Calculated properties

AlB$_4$P$_5$ (space group Imm2, No. 44) by MACE-MPA-0 (machine-learned potential) => volume per atom 13.0 Å^3/atom
Ag$_7$Zn$_3$ (space group C2/m, No. 12), -3% biaxial strain in the (001) plane by DFT (r2SCAN) => volume per atom 16.1 Å^3/atom
ScSi (space group Pnma, No. 62) by hybrid DFT (HSE06) => volume per atom 17.9 Å^3/atom
delafossite CuFeO2 (space group R-3m) by SevenNet-0 (machine-learned potential) => volume per atom 11.8 Å^3/atom [experiment: volume 11.41 Å³/atom (diffraction)]
rhombohedral perovskite LaAlO$_3$ by hybrid DFT (HSE06) => volume per atom 10.8 Å^3/atom [experiment: volume 10.85 Å³/atom (diffraction)]
PtNiSi2 (space group Pm), -0.8% biaxial strain in the (001) plane by DFT-PBEsol => volume per atom 13.3 Å^3/atom
bcc Ar (space group Im-3m) by HSE06+D3 => volume per atom 44.6 Å^3/atom
Ta$_5$Al (space group C2/m, No. 12), at 9 GPa by hybrid DFT (HSE06) => volume per atom 17.1 Å^3/atom
CsCrTe$_2$ (space group R3m, No. 160), at 2 GPa by DFT (LDA) => volume per atom 28.4 Å^3/atom
Cs$_2$Sr$_2$PAs (space group P4mm, No. 99), -2.25% biaxial strain in the (001) plane by PET-OMAD-S (machine-learned potential) => volume per atom 37.5 Å^3/atom
Hg$_5$Sn$_3$ (space group P4/mmm, No. 123) by DFT (r2SCAN) => volume per atom 25.4 Å^3/atom
HfZrNi$_8$As$_4$ (space group Cmmm, No. 65), +2% biaxial strain in the (100) plane by DFT (r2SCAN) => volume per atom 13.4 Å^3/atom
Ru6Al (space group R-3) by DFT-PBEsol => volume per atom 13.9 Å^3/atom
Co2ScO6 (space group P-31m) by DFT-PBEsol => volume per atom 9.8 Å^3/atom
LaCuO3 (space group Pm-3m) by WC => volume per atom 11.2 Å^3/atom [experiment: LaCuO3 (P4/mmm): volume 11.59 Å³/atom (diffraction)]
La$_2$ScSn$_2$ (space group Immm, No. 71) by hybrid DFT (HSE06) => volume per atom 30.6 Å^3/atom